CsCu5Se3 (Pmma): theory against experiment

### Band gap
| source | value | notes |
|---|---|---|
| r²SCAN | 0.37 eV | calculated |
| HSE | 0.95 eV | calculated |
| lab | 1.4 eV | optical absorption |

### Volume
| source | value | notes |
|---|---|---|
| HSE | 21.4 Å³/atom | calculated |
| GGA-PBEsol | 19.85 Å³/atom | calculated |
| SevenNet-l3i5 (machine-learned potential) | 20.9 Å³/atom | calculated |
| r²SCAN | 20.6 Å³/atom | calculated |
| lab | 20.49 Å³/atom | 300 K, diffraction |